Simulation summary

1. Mn2BiSb3O8 (space group Ama2): PBE+U a-axis length 6.203 Å, lattice parameter b 12.51 Å, c-axis length 12.58 Å
2. Mn2Sb2O5 (space group P-3m1), at 1.5 GPa: rev-vdW-DF2 a-axis length 3.337 Å, c-axis length 12.46 Å, mass density 5.991 g/cm³, mean nearest-neighbour (NN) spacing 2.206 Å, min. Sb–1NN distance 2.183 Å, maximum distance from Sb to its first-shell neighbors 2.183 Å
3. Ba2Eu2Al5 (space group P63/mmc): PBE+U a-axis length 6.010 Å, c-axis length 16.95 Å
4. IrRhCo8 (space group P3m1), +0.75% biaxial strain in the (0001) plane: DFT (PBE) a-axis length 2.606 Å, c-axis length 20.27 Å, mass density 10.67 g/cm³, mean nearest-neighbour (NN) spacing 2.504 Å, min. Ir–1NN distance 2.606 Å, maximum distance from Ir to its first-shell neighbors 2.621 Å
5. Ir-Cu-Al compound IrCuAl₆ (space group P6̄m2), at 5 GPa: DFT (PBE) a-axis length 4.282 Å, c-axis length 7.559 Å, mass density 5.778 g/cm³, mean nearest-neighbour (NN) spacing 2.473 Å, min. Ir–1NN distance 2.472 Å, maximum distance from Ir to its first-shell neighbors 2.802 Å
6. NiSi (nickel monosilicide) (space group Pmmn): DFT (PBEsol) a-axis length 2.964 Å, lattice parameter b 3.263 Å, c-axis length 4.677 Å, mass density 6.371 g/cm³, mean nearest-neighbour (NN) spacing 2.334 Å, min. Si–1NN distance 2.334 Å; vs measured: a = 3.021 Å (synchrotron powder XRD, on the paper's own axes); NiSi (B31 (MnP type), Pnma): density = 5.86 g/cm³
7. Hf2VTaSi4 (space group Pmmm): DFT (PBE) a-axis length 3.678 Å, lattice parameter b 4.602 Å, c-axis length 7.563 Å, mass density 9.096 g/cm³, mean nearest-neighbour (NN) spacing 2.602 Å
8. magnesium silver tin selenide (MgAg₂SnSe₄) (space group C2/m): DFT (PBE) a-axis length 13.25 Å, lattice parameter b 3.958 Å, c-axis length 6.921 Å, mass density 6.223 g/cm³, mean nearest-neighbour (NN) spacing 2.758 Å, interaxial angle β in the conventional cell 97.27 °
9. iridium molybdenum oxide (IrMoO₅) (space group Amm2), +3% biaxial strain in the (001) plane: DFT (PBE) a-axis length 3.888 Å, lattice parameter b 4.054 Å, c-axis length 12.32 Å, mass density 6.296 g/cm³, mean nearest-neighbour (NN) spacing 1.926 Å, min. O–1NN distance 1.781 Å
10. Pt8GeSi3 (space group Imm2), at 4 GPa: DFT (PBEsol) a-axis length 4.036 Å, lattice parameter b 12.29 Å, c-axis length 7.090 Å, mass density 16.22 g/cm³, mean nearest-neighbour (NN) spacing 2.422 Å, average distance from the Pt site to its first coordination shell 2.800 Å
11. VSe₂ (vanadium diselenide) (space group P3̄m1), +0.75% biaxial strain in the (0001) plane: PBE+D3(BJ) a-axis length 3.318 Å, c-axis length 5.957 Å, mass density 6.109 g/cm³, mean nearest-neighbour (NN) spacing 2.473 Å, min. Se–1NN distance 2.473 Å, maximum distance from Se to its first-shell neighbors 2.473 Å; vs measured: unstrained VSe2 (CdI2 type, P-3m1): a = 3.355, c = 6.134 Å
12. Cr-Ni compound CrNi₃ (space group R3̄m), -3.6% biaxial strain in the (0001) plane: DFT (PBE) a-axis length 2.400 Å, c-axis length 25.15 Å, mass density 9.056 g/cm³, mean nearest-neighbour (NN) spacing 2.400 Å, min. Ni–1NN distance 2.400 Å, maximum distance from Ni to its first-shell neighbors 2.519 Å
13. Au-Ag-Cu-In compound AuAg₂Cu₂In₇ (space group P2), at 6 GPa: r2SCAN meta-GGA a-axis length 5.212 Å, lattice parameter b 9.402 Å, c-axis length 5.328 Å, mass density 9.709 g/cm³, mean nearest-neighbour (NN) spacing 2.735 Å, min. Au–1NN distance 2.784 Å
14. titanium tantalum silicide (TiTaSi₄) (space group P2₁/m), P21/m order with 67% unlike pairs: DFT-LDA a-axis length 6.992 Å, lattice parameter b 3.557 Å, c-axis length 7.019 Å, mass density 6.704 g/cm³, mean nearest-neighbour (NN) spacing 2.485 Å, interaxial angle β in the conventional cell 104.5 °
15. HfO2 (space group P42/nmc), +2% uniaxial strain along [001]: DFT (PBEsol) a-axis length 3.557 Å, c-axis length 5.248 Å, mass density 10.53 g/cm³, mean nearest-neighbour (NN) spacing 2.059 Å, min. Hf–1NN distance 2.059 Å, maximum distance from Hf to its first-shell neighbors 2.059 Å; vs measured: unstrained HfO2 (tetragonal, P42/nmc): density = 10 g/cm³ (high-temperature form)
16. Ga₃Al₃P₅As (space group Pmm2), -0.5% uniaxial strain along [100]: DFT (PBE) a-axis length 3.904 Å, lattice parameter b 11.77 Å, c-axis length 5.544 Å, mass density 3.387 g/cm³, mean nearest-neighbour (NN) spacing 2.388 Å, min. Al–1NN distance 2.375 Å
17. Hf₃Zr₃C₂N₂ (space group Pm), +1.6% biaxial strain in the (010) plane: DFT-LDA a-axis length 5.708 Å, lattice parameter b 3.209 Å, c-axis length 8.119 Å, mass density 9.921 g/cm³, mean nearest-neighbour (NN) spacing 2.238 Å, min. N–1NN distance 2.205 Å
18. niobium tungsten selenide (NbW₃Se₈) (space group Pmm2), -2% uniaxial strain along [100]: r2SCAN+D3(BJ) a-axis length 3.272 Å, lattice parameter b 12.98 Å, c-axis length 5.811 Å, mass density 8.589 g/cm³, mean nearest-neighbour (NN) spacing 2.530 Å, min. Se–1NN distance 2.527 Å
19. magnesium cadmium zinc sulfide (MgCdZn₂S₄) (space group P3m1), -2% biaxial strain in the (0001) plane: r2SCAN meta-GGA a-axis length 3.857 Å, c-axis length 13.15 Å, mass density 3.878 g/cm³, mean nearest-neighbour (NN) spacing 2.360 Å, min. Zn–1NN distance 2.318 Å, maximum distance from Zn to its first-shell neighbors 2.358 Å
20. CoCuGeSi (space group Pmc2₁): DFT (PBEsol) a-axis length 3.409 Å, lattice parameter b 5.731 Å, c-axis length 5.292 Å, mass density 7.171 g/cm³, mean nearest-neighbour (NN) spacing 2.307 Å, min. Ge–1NN distance 2.334 Å
21. Tl3CoMnO8 (space group P21/m): PBE+U a-axis length 8.074 Å, lattice parameter b 5.863 Å, c-axis length 9.876 Å, interaxial angle β in the conventional cell 111.3 °
22. Na₂Al₂SiGe (space group P4mm): DFT (PBE) a-axis length 4.162 Å, c-axis length 7.390 Å, mass density 2.603 g/cm³, mean nearest-neighbour (NN) spacing 2.776 Å
23. copper lutetium fluoride (CuLuF₄) (space group Cmmm), at 1 GPa: DFT (PBEsol) a-axis length 6.799 Å, lattice parameter b 7.397 Å, c-axis length 3.425 Å, mass density 6.065 g/cm³, mean nearest-neighbour (NN) spacing 2.131 Å, average of the 6 shortest interatomic distances from the Lu site 2.143 Å
24. AlBN₂ (space group P3m1), +1.5% biaxial strain in the (0001) plane: DFT (PBEsol) a-axis length 2.894 Å, c-axis length 4.640 Å, mass density 3.247 g/cm³, mean nearest-neighbour (NN) spacing 1.650 Å, min. B–1NN distance 1.517 Å, maximum distance from B to its first-shell neighbors 1.517 Å